Computed values

In experiments on undoped Mg2SiO4 (forsterite, Pnma), the band gap is 8.4 eV (single crystal). Calculations on Zn substituting for Si in Mg2SiO4 (space group Fd-3m) (1 in 8) with PBEsol+D3(BJ) yield a theoretical widest gap near the Fermi level of 4.500 eV and a theoretical gap between filled and empty levels of 0.000 eV.
Calculations on a neutral magnesium-site vacancy (V_Mg) in Mg2CdHgTe4 (space group Amm2) (supercell size: 32 atoms) with HSE06 (remark: doubtful: a hybrid seldom loses a moment, so this one has probably kept a false state from its start) yield a theoretical widest gap near the Fermi level of 1.398 eV, a theoretical gap between filled and empty levels of 0.000 eV, a net spin moment of the cell of 0.000 μB and a largest spin moment on one atom of 0.000 μB.
With MS2, we obtain for neutral interstitial hydrogen (H_i) in KCdSbCl6 (space group P312) (supercell size: 27 atoms) (remark: doubtful) a theoretical widest gap near the Fermi level of 1.696 eV.
Calculations on Ba2MgBi2 (space group C2/c) with r2SCAN yield a theoretical widest gap near the Fermi level of 0.896 eV and a theoretical gap between filled and empty levels of 0.896 eV.
With HSE06, we obtain for a silicon-for-bismuth substitution (Si_Bi) in Na2InBiI6 (space group R3) (site fraction 1/4) a theoretical widest gap near the Fermi level of 1.378 eV and a theoretical gap between filled and empty levels of 0.000 eV.
With sX-LDA, we obtain for InAl2As3 (space group Cmc21) a theoretical widest gap near the Fermi level of 1.645 eV and a theoretical gap between filled and empty levels of 1.645 eV.
When undoped ZrSiO4 (I41/amd) is measured, the band gap is 7.1 eV (estimate from synchrotron-excited luminescence spectra). Calculations on a lanthanum-for-zirconium substitution (La_Zr) in reidite (zirconium silicate) (space group I4_1/a) (site fraction 1/4) with BLYP yield a theoretical widest gap near the Fermi level of 3.955 eV and a theoretical gap between filled and empty levels of 0.000 eV.
With HSE06, we obtain for a tellurium-for-arsenic substitution (Te_As) in K3BAs2 (space group C2/c) (site fraction 1/8) a theoretical widest gap near the Fermi level of 0.934 eV, a theoretical gap between filled and empty levels of 0.934 eV, a net spin moment of the cell of 1 μB and a largest spin moment on one atom of 0.237 μB.
With HSE06, we obtain for Na2SrSnI6 (space group R3) a theoretical widest gap near the Fermi level of 3.750 eV and a theoretical gap between filled and empty levels of 3.750 eV.
With HISS, we obtain for NaBa2Ni3O6 (space group Fmmm) (remark: doubtful) a theoretical widest gap near the Fermi level of 2.770 eV.
Calculations on Al2CS (space group P-4m2) with HSE06 yield a theoretical widest gap near the Fermi level of 1.192 eV and a theoretical gap between filled and empty levels of 1.192 eV.
Calculations on a 2D slab of ZrPtSSe3 with HISS+SOC yield a theoretical widest gap near the Fermi level of 1.518 eV and a theoretical gap between filled and empty levels of 1.518 eV.
With HSE06, we obtain for a germanium-for-aluminum substitution (Ge_Al) in InAlS2 (space group Ima2) (site fraction 1/8) (remark: doubtful) a theoretical widest gap near the Fermi level of 0.572 eV.
Calculations on a neutral vanadium interstitial in RbVP2S7 (space group C2) (supercell size: 33 atoms) with r2SCAN yield a theoretical widest gap near the Fermi level of 0.590 eV and a theoretical gap between filled and empty levels of 0.590 eV.
Calculations on Au substituting for Mn in CdMnBr4 (space group R-3m) (1 in 4) with HSE06 (remark: doubtful: the moment doesn't fit the electron count, so bands are partly filled on this k-mesh) yield a theoretical widest gap near the Fermi level of 2.486 eV, a theoretical gap between filled and empty levels of 0.000 eV, a net spin moment of the cell of 15 μB and a largest spin moment on one atom of 4.578 μB.
Calculations on Li4CuCl5 (space group R3m) with HISS yield a theoretical widest gap near the Fermi level of 4.445 eV and a theoretical gap between filled and empty levels of 4.445 eV.
Calculations on a palladium-for-copper substitution (Pd_Cu) in TlCuS (space group P4/nmm) (site fraction 1/8) with HSE06 yield a theoretical widest gap near the Fermi level of 0.601 eV and a theoretical gap between filled and empty levels of 0.000 eV.
With rVV10, we obtain for a neutral iodine-on-calcium antisite defect (I_Ca) in CaCdI4 (space group C2/m) (supercell size: 36 atoms) a theoretical widest gap near the Fermi level of 0.869 eV and a theoretical gap between filled and empty levels of 0.309 eV.
Measurements on SiO2 (amorphous, fused silica) find a band gap of 9.0 eV (298 K). Calculations on low cristobalite (silica) with GW (G0W0@r2SCAN) yield a theoretical widest gap near the Fermi level of 8.808 eV and a theoretical gap between filled and empty levels of 8.808 eV.
With TM, we obtain for Ca2CoCuN2 (space group Pmmm) a theoretical widest gap near the Fermi level of 0.220 eV and a theoretical gap between filled and empty levels of 0.220 eV.
Calculations on SnGeSiO6 (space group P312) with DSH yield a theoretical widest gap near the Fermi level of 5.369 eV and a theoretical gap between filled and empty levels of 5.369 eV.
In the lab, undoped MgTi2O5 (pseudobrookite, Cmcm) shows a band gap of 3.4 eV. Calculations on a zinc-for-titanium substitution (Zn_Ti) in karrooite (magnesium dititanate) (space group Cmcm) (site fraction 1/12) with HSE06 yield a theoretical widest gap near the Fermi level of 1.874 eV, a theoretical gap between filled and empty levels of 0.913 eV, a net spin moment of the cell of 2 μB and a largest spin moment on one atom of 0.714 μB.
Calculations on a lutetium-for-yttrium substitution (Lu_Y) in SrYAuSe3 (space group Cmcm) (doped with 16.7% lutetium) with r2SCAN+D3(BJ) yield a theoretical widest gap near the Fermi level of 1.589 eV and a theoretical gap between filled and empty levels of 1.589 eV.
Calculations on an yttrium-for-lutetium substitution (Y_Lu) in fergusonite lutetium tantalate (space group C2/c) (site fraction 1/4) with DD-RSH-CAM yield a theoretical widest gap near the Fermi level of 6.934 eV and a theoretical gap between filled and empty levels of 6.934 eV.